Calculated properties

formula & symmetry & case & functional & remark & result & expt. \\
\hline
Ga$_2$Hf & Cmcm, No. 63 & - & LDA & - & average volume per atom 17 Å³/atom & Ga2Hf (I41/amd): volume = 17.36 Å³/atom (diffraction) \\
Ga$_3$TlSr$_2$P$_4$ & Cm, No. 8 & - & PET-MAD-S 1.6 (machine-learned potential) & - & G$_H$ 41.83 GPa; VRH Young's modulus 100.9 GPa; largest normal-mode wavenumber at the simulation cell's Brillouin-zone center 320.0 cm-1; ΔH$_{mix}$ relative to SrGa$_2$P$_2$ (R-3m) and SrTl$_2$P$_2$ (R-3m) 12.88 meV per atom; Poisson's ratio ν$_H$ in the Hill approximation 0.206; polycrystalline longitudinal sound velocity 4.759 km/s & - \\
LaSbAs$_2$O$_8$ & I-4, No. 82 & - & LDA & doubtful: the cell and its end members may not have kept one structure & ΔH$_{mix}$ relative to LaAsO$_4$ (I41/a) and SbAsO$_4$ (I41/a) 6.538 meV per atom & - \\
V3S2 & I4/mmm & - & rVV10 & without LO-TO splitting & highest Γ-point phonon frequency 392 cm-1 & - \\
In$_2$BNP$_2$ & Cm, No. 8 & -1.5% uniaxial strain parallel to [001] & MACE-MPA-0 (machine-learned potential) & - & lowest zone-center optical phonon frequency (negative if imaginary) 68.63 cm-1 & - \\
V$_2$WSiC$_4$ & P3m1, No. 156 & - & HSE06 & - & enthalpy of formation 0.1 eV per atom & - \\
Ga$_2$Ag$_2$Ba & I4/mmm, No. 139 & - & PBEsol & without LO-TO splitting & highest Γ-point phonon frequency 183 cm-1 & - \\
Tl$_2$SCl$_6$ & Fm-3m, No. 225 & - & PBEsol & - & second-order elastic constant C$_{44}$ 12.27 GPa; Poisson's ratio ν$_H$ in the Hill approximation 0.288; polycrystalline longitudinal sound velocity 2.630 km/s; speed of sound (shear waves, polycrystal) 1.434 km/s; θ$_D$^el 163.5 K & - \\
ZrIn$_2$F$_6$ & C2/m, No. 12 & -1% uniaxial strain parallel to [100] & HISS & - & computed VBM–CBM gap 3.6 eV & - \\
AuAgS$_2$ & C2/m, No. 12 & uniaxially strained by +2% along [100], zero transverse strain & PBEsol+D3 & - & computed VBM–CBM gap 0.0 eV & - \\
AlAuTa & P4/nmm, No. 129 & - & HSE06 & - & computed VBM–CBM gap 0.0 eV & - \\
Zn2Cd2SeS3 & P1 & - & r2SCAN & - & lowest zone-center optical phonon frequency (negative if imaginary) 47.70 cm-1 & - \\
In$_3$Zr$_5$ & Cmmm, No. 65 & - & r2SCAN & - & average volume per atom 22 Å³/atom & - \\
MgMnPt2 & Pmmm & +2.25% uniaxial strain along [110] & r2SCAN & - & computed VBM–CBM gap 0.0 eV & - \\
WReTe4 & R3m & - & rVV10 & - & average volume per atom 27 Å³/atom & - \\
HfAsP & P4/nmm, No. 129 & - & HSE06 & - & enthalpy of formation -0.9 eV per atom & - \\
Al$_2$AgTa & P4/mmm, No. 123 & - & PET-OMat-S (machine-learned potential) & - & incompressibility 118 GPa & - \\
YScAl2N4 & C2/m & +1.5% biaxial strain in the (001) plane & r2SCAN & - & average volume per atom 11 Å³/atom & - \\
GaNi$_4$Sc & Cmmm, No. 65 & - & PBEsol & without LO-TO splitting & highest Γ-point phonon frequency 370 cm-1 & - \\
InLiSb & P-3m1, No. 164 & - & PBEsol & - & enthalpy of formation -0.3 eV per atom & - \\
scandium(III) selenide & Pnma, No. 62 & under biaxial strain of +1.5% in the (001) plane & SevenNet-0 (machine-learned potential) & without LO-TO splitting & highest Γ-point phonon frequency 242 cm-1 & - \\
Al$_2$Co$_3$V & P4/mmm, No. 123 & - & HSE06 & doubtful: the cell isn't fully relaxed & computed VBM–CBM gap 0.0 eV & - \\
CaBaLi$_2$P$_2$ & P-3m1, No. 164 & - & PBE0 & - & computed VBM–CBM gap 2.0 eV & - \\
LiKTe & P-6m2, No. 187 & - & BLYP & - & m$_e$* 0.28 m0 & - \\
CrCuCoS$_4$ & P222, No. 16 & - & PBEsol+SOC & doubtful: it includes the strain energy of another functional's geometry & ΔH$_{mix}$ relative to Cu$_2$CrS$_4$ (P-42m) and Co$_2$CrS$_4$ (P-42m) 11.57 meV per atom & - \\
HgCdC$_4$N$_4$S$_4$ & I-4, No. 82 & - & r²SCAN+SOC & - & computed VBM–CBM gap 2.9 eV & band gap = 3.27 eV \\
AuCuRb$_2$C$_4$ & Pmmm, No. 47 & at 1.5 GPa & r2SCAN & without LO-TO splitting & highest Γ-point phonon frequency 2052 cm-1 & - \\
Ir$_4$YCa & F-43m, No. 216 & under biaxial strain of +1% in the (001) plane & r2SCAN & - & lowest zone-center optical phonon frequency (negative if imaginary) 60.35 cm-1 & - \\
lanthana & R-3c, No. 167 & - & r2SCAN & - & a 6.251 Å; c 15.63 Å; calculated density 6.138 g/cc; mean nearest-neighbour (NN) spacing 2.401 Å & La2O3 (hexagonal, P-3m1): density = 6.48 g/cm³ (X-ray cell dimensions) \\
Au$_2$K$_2$Se$_3$S & Amm2, No. 38 & - & SevenNet-0 (machine-learned potential) & - & average volume per atom 28 Å³/atom & - \\
Sr2AgAuO4 & C2/m & - & MACE-MPA-0+D3(BJ) (machine-learned potential) & - & G$_H$ 32.42 GPa; VRH Young's modulus 85.92 GPa; largest normal-mode wavenumber at the simulation cell's Brillouin-zone center 485.8 cm-1; Poisson's ratio ν$_H$ in the Hill approximation 0.325; polycrystalline longitudinal sound velocity 4.167 km/s; speed of sound (shear waves, polycrystal) 2.120 km/s & - \\
tetragonal IrV & - & under biaxial strain of +0.5% in the (100) plane & revTPSS & - & DOS within ~0.2 eV of E$_F$ 1.071 states/eV per atom; mean magnitude of the group velocity on the Fermi surface 4.534 10⁵ m/s; E$_{strained}$ − E$_{unstrained}$ 1.145 meV per atom; average of the two in-plane principal stresses (tension taken as positive) 3.025 GPa & - \\